Computed values

Formula, Space group, Case, Theory, Remark, Highest-frequency Γ mode without LO–TO splitting [cm^-1], experimental value
SrCaMg4In2Sn2, Amm2, -, DFT-PBEsol, without LO-TO splitting, 256, -
Ba2CaSeO6, Fm-3m, -, DFT (r2SCAN), without LO-TO splitting, 721, -
ZrRuRhGa, F-43m, [110]–[001] shear strain: +1.12%, DFT-PBEsol, without LO-TO splitting, 217, -
Hf3ZrO8, P-43m, -, PET-OMat-S (machine-learned potential), without LO-TO splitting, 712, -
CsNaOsO4, I-4, -, DFT (r2SCAN), without LO-TO splitting, 899, -
RuNi3Si8, Pm-3m, -, GFN1-xTB (tight binding), without LO-TO splitting, 300, -
Zn2VN3, Cmc21, -, DFT (r2SCAN), without LO-TO splitting, 835, -
Zr2VFe3, R-3m, under an applied pressure of 16 GPa, MACE-MPA-0 (machine-learned potential), without LO-TO splitting, 329, -
FeCd2Ag, P4/mmm, "(001) biaxial strain, ε = +2%", hybrid DFT (HSE06), doubtful; without LO-TO splitting, 175, -
LiCa4B3N6, Im-3m, -, DFT-PBEsol, without LO-TO splitting, 1734, -
SrHfCuAs2, I-4m2, -, DFT-PBEsol, without LO-TO splitting, 231, -
chalcopyrite AgInSe2, I-42d, -, DFT-PBEsol, without LO-TO splitting, 203, "highest zone-centre phonon = 219 cm⁻¹ (single crystal, polarised far-infrared reflectivity at room temperature)"
Be2F3I, Cm, -, PET-MAD-S 1.6+D3(BJ) (machine-learned potential), without LO-TO splitting, 1026, -
Pt3Ni2Au, P4/mmm, under an applied pressure of 7.5 GPa, DFT-PBEsol, without LO-TO splitting, 265, -
SnSb2Te4, R-3m, under uniaxial strain of -0.5% in the [1-100] direction, rVV10, without LO-TO splitting, 154, "unstrained SnSb2Te4 (rhombohedral septuple-layer, R-3m): highest zone-centre phonon = 162.4 cm⁻¹ (single crystal, 300 K, Raman)"
SnGeO4, Pmmm, under uniaxial strain of +4.5% in the [100] direction, MACE-MPA-0 (machine-learned potential), without LO-TO splitting, 797, -
VSeCl, C2/m, on the lattice of VSCl, rVV10, without LO-TO splitting, 380, -
Y6In2GaP3, C2/m, +0.5% biaxial strain in the (010) plane, DFT (r2SCAN), without LO-TO splitting, 306, -
PbO2, C2/m, -, DFT-PBEsol, without LO-TO splitting, 608, PbO2 (P42/mnm): highest zone-centre phonon = 653 cm⁻¹ (Raman)
TaSe2, P-6m2, "-3% biaxial strain in the (0001) plane, other dimensions held", r2SCAN+D3(BJ), without LO-TO splitting, 287, -
Ba2CuAu, R3m, -, PET-OMat-S (machine-learned potential), without LO-TO splitting, 135, -
TaNbZnNi, P4mm, -, DFT-PBEsol, without LO-TO splitting, 239, -
ZnTe, P6422, "(11-20)-plane biaxial strain: +2.4%, cell clamped out of plane", bond-order (force field), doubtful: it relaxed to a cell whose proportions differ from the given one's by over 8%; without LO-TO splitting, 236, "unstrained ZnTe (zinc blende, F-43m): highest zone-centre phonon = 177 cm⁻¹ (single crystal, 300 K, off-resonance Raman)"
half-Heusler TiCoAs, F-43m, under an applied pressure of 16 GPa, DFT-PBEsol, without LO-TO splitting, 334, -
CaIn2PbBr6, R3, +3% uniaxial strain along [0001], DFT (r2SCAN), without LO-TO splitting, 179, -
SrMgAl, P4/nmm, -, PET-OMAD-S (machine-learned potential), without LO-TO splitting, 242, -
BaScCuS3, Cmcm, -, DFT (r2SCAN), without LO-TO splitting, 316, -
AsSeCl, P63mc, -, DFT (LDA), without LO-TO splitting, 294, -
Zr6PtIn, Pm-3, -, DFT-PBEsol, without LO-TO splitting, 236, -
SrCu2O2, I41/amd, "(001) biaxial strain, ε = +1.5%", DFT-PBEsol, without LO-TO splitting, 611, -
L12 ZrAl3, -, -, DFT-PBEsol, without LO-TO splitting, 329, -
RuMoSi4C6, P3m1, -, DFT-PBEsol, without LO-TO splitting, 813, -